Crystal & Symmetry & Functional & Result & experimental value \\
\hline
ThNF & R-3m, rhombohedral & HSE06 & calculated bandgap 3.29 eV & band gap 3.0 eV (approximate experimental value) \\
RbPtSb & P21/c & r²SCAN+rVV10 & magnetic moment 0.00 Bohr magnetons per atom & - \\
triclinic Cs$_2$TaO$_3$F & P1 & r²SCAN+rVV10 & formation energy from the elements -2.79 eV/atom & - \\
Sc4AgC2I & R-3m & r²SCAN+rVV10 & average volume per atom 17.9 A^3/atom & - \\
NaPtSb (sodium platinum antimonide) & F-43m, cubic & r²SCAN & total solar absorptance of a smooth, flat surface 29 %; plasmonic quality factor −ε$_1$/ε$_2$ at 633 nm 2.36; reflectivity at 633 nm 79 %; visible light transmission (VLT) at 10 nm film thickness 64 % & - \\
ThNI & P4/nmm, tetragonal & r²SCAN+rVV10 & hole effective mass in the heaviest direction 5.93 m₀; vertical energy spacing from the valence band edge to the next band below 0.00 eV; minimum energy separation to the next conduction band for states near the CBM 0.55 eV; smallest energy separation to the next band among states near the valence band maximum 0.00 eV; abs(E$_c$↑ − E$_c$↓) 0.00 eV; splitting between the spin-up and spin-down valence band maxima 0.00 eV & - \\
Tl$_2$CdO$_2$ (thallium cadmium oxide) & P-3m1, trigonal & r²SCAN & electron effective mass m* 0.22 m₀ & - \\
NbNi$_2$BO$_6$ & Pnma, orthorhombic & r²SCAN & formation energy from the elements -2.16 eV/atom & - \\
NaCuIn$_2$O$_4$ (sodium copper indium oxide) & P-3m1, trigonal & r²SCAN & average volume per atom 13.0 A^3/atom & - \\
rocksalt PaN & - & r²SCAN & magnetic moment 0.00 Bohr magnetons per atom & - \\
BiInMoO6 & Pca21 & r²SCAN & ε$_s$ 25.6 & - \\
SrPt$_2$Ga intermetallic & R-3m, rhombohedral & PBEsol & calculated bandgap 0.00 eV & - \\
NaLiIn2 & F-43m & PBE & magnetic moment 0.00 Bohr magnetons per atom & - \\
A15 CoV$_3$ & - & r²SCAN & magnetic moment 0.00 Bohr magnetons per atom & - \\
BaHSCl & C2/m, monoclinic & vdW-DF-cx & D$_{calc}$ 3.15 g/cm3; energy above the lowest-energy combination of other phases 71 meV/atom & - \\
RaNH & I4mm, tetragonal & r²SCAN & formation energy from the elements -0.60 eV/atom & - \\